Ga$_{2}$Al$_{4}$N$_{3}$P$_{3}$ (Cm, No. 8), neutral phosphorus on the gallium site (4-fold site), 24-atom cell by MGGAC → computed widest gap near the Fermi level 0.670 eV, computed gap between filled and empty levels 0.670 eV
CaPS$_{3}$, substitutional carbon impurity at the phosphorus site in a sheet, 1 in 6 by PBEsol (remark: doubtful: the cell's symmetry or starting geometry may have kept it from a lower structure) → computed widest gap near the Fermi level 2.140 eV, computed gap between filled and empty levels 0.244 eV
zinc-blende InAs (F-43m), Sb substituting for In, 1 in 16 by HSE06 → computed widest gap near the Fermi level 0.356 eV, computed gap between filled and empty levels 0.356 eV [experimental value: undoped InAs (zincblende, F-43m): band gap 0.35 eV (300 K)]
zirconium orthosilicate (I4$_{1}$/amd, No. 141), substitutional selenium impurity at the silicon site, 1 in 6 by r2SCAN0 → computed widest gap near the Fermi level 5.430 eV, computed gap between filled and empty levels 5.430 eV [experimental value: undoped ZrSiO4 (body-centred tetragonal, I41/amd): band gap 6.5 eV (approximate experimental value)]
LiYPo2 (R-3m), neutral Li vacancy, 28-atom cell by AM05 → computed widest gap near the Fermi level 0.542 eV, computed gap between filled and empty levels 0.000 eV
Ag$_{2}$Zn$_{2}$TeO$_{6}$ (C2/m, No. 12), substitutional cadmium impurity at the zinc site, 1 in 8 by optB88-vdW → computed widest gap near the Fermi level 0.662 eV, computed gap between filled and empty levels 0.662 eV
CrN2 (P-6m2) by RS-DDH → computed widest gap near the Fermi level 0.605 eV, computed gap between filled and empty levels 0.605 eV
Ruddlesden-Popper strontium orthotitanate (I4/mmm, No. 139), substitutional yttrium impurity at the strontium site, 1 in 10 by HSE06 (remark: doubtful: the k-mesh, or the interpolation on it, may be too coarse) → computed widest gap near the Fermi level 3.291 eV, net spin moment of the cell 0.497 μB, largest spin moment on one atom 0.126 μB [experimental value: undoped Sr2TiO4 (I4/mmm): band gap 3.5 eV (powder, UV-Vis against BaSO4)]
InGa$_{3}$Al$_{3}$Sb$_{7}$ (Imm2, No. 44), neutral aluminum on the gallium site (site 3 of 3), 28-atom cell by SOGGA11-X → computed widest gap near the Fermi level 2.560 eV, computed gap between filled and empty levels 2.560 eV
AgPbSeF (P4/nmm) by SCAN+rVV10 → computed widest gap near the Fermi level 1.387 eV, computed gap between filled and empty levels 1.387 eV
MgAuF$_{5}$ (P$\bar{1}$, No. 2) by DSH (remark: doubtful) → computed widest gap near the Fermi level 8.086 eV
ScGaO3 (R3), neutral Ga interstitial, 40-atom cell by DSH → computed widest gap near the Fermi level 2.862 eV, computed gap between filled and empty levels 2.618 eV, net spin moment of the cell 1 μB, largest spin moment on one atom 0.109 μB